DFT results

[DFT-HSE06] CuBC4N4 in P-43m: onset of strong absorption (10 per μm) = 4.873 eV, reflectance at 589 nm = 6.577 %, refractive index at 589 nm = 1.690, extinction coefficient at 589 nm = 0.000, refractive index at 193 nm = 0.837, extinction coefficient at 193 nm = 0.638
[DFT-PBEsol] CrSrLiF6 in P312: largest spin moment on one atom = 2.355 μB
[PET-OMat-S (machine-learned potential)] HgAg2Br4 in I-4: volume = 34.4 Å³/atom
[DFT-PBEsol] AlZr6O in R-3, (11-20) slab, 12.5 Å slab: density of states within about 0.2 eV of the Fermi level = 1.084 states/eV per atom
[r²SCAN+D3(BJ)] VTaSnS6 in Cm: volume = 20.6 Å³/atom
[r²SCAN+SOC] ZnZrHfMg in P4mm, (110) slab, 8.7 Å slab: surface energy = 1.54 J/m2
[DFT-HSE06] Mn2YGe2 in I4/mmm: density of states within about 0.4 eV of the Fermi level = 0.254 states/eV per atom, spin polarisation near the Fermi level = -26.19 %, largest spin moment on one atom = 4.079 μB [experiment: ordered moment = 2.23 μB (for Mn, 2 K, neutron powder diffraction)]
[DFT-r2SCAN] Ge6Si5C in Pm, neutral Si vacancy (site 1 of 5), 72-atom cell (remark: doubtful: a label or description may not fit the structure that was computed): density of states within about 0.4 eV of the Fermi level = 0.113 states/eV per atom
[r²SCAN+SOC] Al4CuNi2Pt in P4mm, substitutional cadmium on the aluminum site (Cd_Al) (next to 6 Al and 8 Ni), 1/16 substitution: substitution energy = 1.59 eV
[DFT-r2SCAN] Ni3Pd3CoMn in P4mm, substitutional lithium on the nickel site (Li_Ni) (next to 2 Co, 2 Mn, 6 Ni and 2 Pd), 1/12 substitution: spin polarisation near the Fermi level = -54.55 %, net spin moment of the cell = 34.92 μB, largest spin moment on one atom = 3.904 μB
[DFT-PBEsol] Co5Rh3Ru2 in P3m1, substitutional iron on the cobalt site (Fe_Co) (site 5 of 5), 5% Fe-doped: density of states within about 0.4 eV of the Fermi level = 1.193 states/eV per atom, spin polarisation near the Fermi level = -6.80 %, net spin moment of the cell = 34.56 μB, largest spin moment on one atom = 2.293 μB
[PET-OMat-S (machine-learned potential)] Mn2Fe4CoNiPd4 in Pmm2: formation energy = -0.02 eV/atom
[DFT-HSE06] L21 InAu2Hf: density of states within about 0.4 eV of the Fermi level = 0.253 states/eV per atom
[TM] Cu, substitutional vanadium atom, 6.25% V-doped: density of states within about 0.4 eV of the Fermi level = 0.448 states/eV per atom, spin polarisation near the Fermi level = 14.79 %, net spin moment of the cell = 2.475 μB, largest spin moment on one atom = 1.711 μB
[DFT-HSE06] NbMo3Se4Te4 in P3m1, V substituting for Mo (next to 6 Se), 1 in 9: density of states within about 0.4 eV of the Fermi level = 0.344 states/eV per atom
[rSCAN] Al4GaN5 in I-4, (100) slab, 7.0 Å slab (remark: doubtful: it includes the strain energy of another functional's geometry): surface energy = 4.37 J/m2
[HISS] Ga2PSb in I-42d, (110) slab, 8.2 Å slab: computed band gap = 1.72 eV
[DFT-HSE06] Ge2SiC in Pm, In substituting for Si (next to 3 C), 1 in 6: density of states within about 0.4 eV of the Fermi level = 0.065 states/eV per atom
[TPSS] Mg7PTe8 in Cm, pair in the far arrangement (remark: doubtful: it includes the strain energy of another functional's geometry): interaction energy of the pair (negative for attraction) = -0.189 eV
[PBEsol+DMFT] Pd2Ni5 in R-3m, Co substituting for Ni (site 1 of 3), 20% Co: largest lasting moment of a d shell in the paramagnet = 1.548 μB, largest instantaneous moment of a d shell = 1.880 μB
[DFT-HSE06] CoSrSi in P4/nmm, (100) slab, 3.9 Å slab: density of states within about 0.2 eV of the Fermi level = 0.436 states/eV per atom
[DFT (LDA)] Ni3Ta, (0001) film, ~13 Å thick, outermost Ni replaced by Cu: density of states within about 0.2 eV of the Fermi level = 1.026 states/eV per atom
[revTPSS] Al6Ta5 in Cmmm: density of states within about 0.4 eV of the Fermi level = 0.512 states/eV per atom
[PET-OMAD-S (machine-learned potential)] Zr3Hf4C2N5 in Cm, substitutional phosphorus on the carbon site (P_C) (next to 3 Hf and 3 Zr), 1/6 substitution: substitution energy = 0.84 eV